Computed values

Crystal & Space group & Case & measured & Method & Remark & Calculated bandgap [eV] \\
\hline
S2Se2TaW & Cm & - & - & PBE+D3(BJ) & - & 0.00 \\
thortveitite-type indium germanate & C2/m & - & band gap = 4.43 eV & GGA-PBEsol & - & 1.54 \\
ordered GaTe0.5Se0.5 & R3m & - & GaTe0.5Se0.5 (alloy, monoclinic, C2/m): band gap = 1.8 eV (nanostructure, photoluminescence) & HSE06@PBE & - & 0.68 \\
ordered Ge0.25Si0.75 & C2/m & - & - & optB86b-vdW & - & 0.47 \\
ordered In0.8Al0.2P0.6As0.4 & Cm & - & - & r2SCAN meta-GGA & - & 1.06 \\
C3GeSiSn3 & R3m & (11-20) surface plane, 3.6-Å-thick slab & - & HSE06 hybrid DFT & - & 0.48 \\
ordered Sr0.5Ca0.5Mg2 & P63mc & - & - & r2SCAN meta-GGA & - & 0.00 \\
IPZn2 & P3m1 & (11-20) surface plane, 6.1-Å-thick slab & - & HSE06@PBE & - & 2.89 \\
ordered Ta0.25Nb0.75N & Imm2 & (100) surface plane, 4.4-Å-thick slab & - & DFT-LDA & - & 0.00 \\
SSeSn & Cm & freestanding sheet, number of layers: 2 & SSeSn (alloy, P-3m1): band gap = 1.59 eV (nanostructure, diffuse reflectance) & HSE06 hybrid DFT & - & 1.54 \\
rock-salt AgCl & Fm-3m & - & band gap = 3.2 eV (rock-salt, 300 K, indirect) & HSE06@PBE & - & 2.37 \\
HfTiO4 & Pc & (010) surface, 10.5 Å film & HfTiO4 (orthorhombic, Pbcn): optical gap = 3.42 eV (film, annealed, indirect allowed transition, XPS Hf:Ti 0.38:0.62, optical absorption) & HSE06 hybrid DFT & doubtful: the cells may differ in a second way, such as a distortion that only some of them made, so their differences needn't come from the stated change & 4.89 \\